Computed values

* CsI3 in Pnma: DFT-HSE06 computed bandgap energy 2.77 eV; vs expt.: band gap 1.79 eV (single crystal)
* TiZrCa2O6 in Fm-3m: GW (G0W0 from PBE) computed bandgap energy 4.07 eV
* α-quartz GeO2(0001) in P3_221, 11.4 Å thin film: DFT-PBE computed bandgap energy 3.35 eV; vs expt.: bulk GeO2 (hexagonal, quartz type, P3121): band gap 6.6 eV
* BiSn(100) in I-4m2, 18.6 Å thin film: DFT-PBEsol (remark: doubtful) computed bandgap energy 0.00 eV
* BaSrF2I2 in P21/m, (010) surface, 9.1 Å film: DFT-PBEsol computed bandgap energy 4.21 eV
* SnHfO4 in P-42_1m: HSE06@PBE computed bandgap energy 4.42 eV
* InGaP2 in P3m1: DFT-HSE06 computed bandgap energy 1.53 eV; vs expt.: InGaP2 (phase not stated): band gap 1.83 eV (p-type)
* MoHfN2(11-20) in P-6m2, 8.9 Å thin film: BLYP computed bandgap energy 0.00 eV
* Pb6SSe2Te3 in C2/m: DFT-PBEsol computed bandgap energy 0.40 eV
* ZnLi(001) in Fd-3m, 8.9 Å thin film: PBE+D3(BJ) computed bandgap energy 0.00 eV
* RuZrSi2(010) in Pmc2_1, 7.1 Å thin film: DFT-r2SCAN computed bandgap energy 0.00 eV
* GeSb2SeTe3 in R3m, two-dimensional crystal, 1-layer-thick film: DFT-HSE06 (remark: doubtful: the step to a band edge, which was taken from another method's bands, may not hold here) computed bandgap energy 0.40 eV
* PbRuO4 in P-421m, (100) surface, 4.7 Å film: DFT-PBEsol computed bandgap energy 0.25 eV
* SnCs2I6(111) in Fm-3m, 7.0 Å thin film: PBE+D3 computed bandgap energy 0.62 eV
* Al2ZnNiZr2 in C2/m: DFT-PBEsol computed bandgap energy 0.00 eV
* Al2In4P5As in Pm: HSE06@PBE computed bandgap energy 1.83 eV
* zinc-blende CdTe: PBEsol+D3 computed bandgap energy 0.45 eV; vs expt.: band gap 1.56 eV (0 K)
* InSe in R3m, two-dimensional crystal, 1-layer-thick film: HSE03 computed bandgap energy 2.30 eV; vs expt.: InSe (rhombohedral gamma, R3m): band gap 1.34 eV (few layers, 12 nm, photoluminescence)
* Ni2PtCo2 in R3m: DFT-r2SCAN computed bandgap energy 0.00 eV
* SnZnSb2 in I-42d: DFT-HSE06 computed bandgap energy 0.50 eV; vs expt.: band gap 0.4 eV (chalcopyrite)
* GaIn3O6 in R3: LAK computed bandgap energy 2.02 eV
* RuLaSr2O6 in R-3: DFT-PBEsol computed bandgap energy 0.23 eV
* epsilon-SnAg3(100), 11.9 Å thin film: DFT-PBE computed bandgap energy 0.00 eV; vs expt.: bulk SnAg3 (Pmmn): band gap 0 eV (a metal, no gap)
* InAlN2 in Cm: PBE0 computed bandgap energy 3.24 eV; vs expt.: Al0.5In0.5N (alloy, wurtzite, P63mc): optical gap 2.56 eV (film, sputtered on sapphire, degenerate n-type 10^20-10^21 cm-3, Burstein-Moss shifted)